{"formula": "In4NPSb2", "sg": "R3m", "xc": "MACE-MPA-0 (machine-learned potential)", "atomic volume [Å3/atom]": 28.1}
{"formula": "Li2AuTaSe2S2", "sg": "Fmm2", "xc": "DFT (r2SCAN)", "atomic volume [Å3/atom]": 23.4}
{"formula": "PbBe2ZnSe4", "sg": "Pm", "xc": "DFT (PBEsol)", "atomic volume [Å3/atom]": 21.8}
{"formula": "CrMn3Ni2", "sg": "Amm2", "case": "external pressure of 8 GPa", "xc": "MEAM (force field)", "atomic volume [Å3/atom]": 11.4}
{"formula": "C40 TiSi2", "sg": "P6222", "lab value": "TiSi2 (Fddd): volume = 14.14 Å³/atom (diffraction)", "xc": "hybrid DFT (HSE06)", "atomic volume [Å3/atom]": 13.9}
{"formula": "Sc4ZrN5", "sg": "I4/m", "xc": "PET-OMAD-S (machine-learned potential)", "atomic volume [Å3/atom]": 11.2}
{"formula": "Ce2FeGe4", "sg": "Amm2", "xc": "MACE-MPA-0 (machine-learned potential)", "atomic volume [Å3/atom]": 20.4}
{"formula": "Zr3Pt2S7Se3", "sg": "P3m1", "xc": "HSE06+D3", "atomic volume [Å3/atom]": 22.1}
{"formula": "Al3BAs3Sb", "sg": "Amm2", "xc": "DFT (r2SCAN)", "atomic volume [Å3/atom]": 21.9}
{"formula": "D019 Ti3Sn", "sg": "P63/mmc", "case": "+1% biaxial strain in the (0001) plane", "xc": "DFT (PBEsol)", "atomic volume [Å3/atom]": 17.5}
{"formula": "Y2Ag6Al", "sg": "C2/m", "xc": "DFT (r2SCAN)", "atomic volume [Å3/atom]": 20.2}
{"formula": "Pt7Pd", "sg": "Fm-3m", "xc": "EAM (force field)", "atomic volume [Å3/atom]": 15.0}
{"formula": "Ti4SnS7Se3", "sg": "P3m1", "xc": "r2SCAN+D3(BJ)", "atomic volume [Å3/atom]": 20.8}
{"formula": "CdBe3S3Se", "sg": "Pmm2", "xc": "PET-OMat-S (machine-learned potential)", "atomic volume [Å3/atom]": 17.7}
{"formula": "SiHBr3", "sg": "P63", "case": "at 2 GPa", "xc": "HSE06+D3", "atomic volume [Å3/atom]": 25.9}
{"formula": "UFe5Si3", "sg": "P4/mmm", "xc": "DFT (PBEsol)", "remark": "doubtful", "atomic volume [Å3/atom]": 12.4}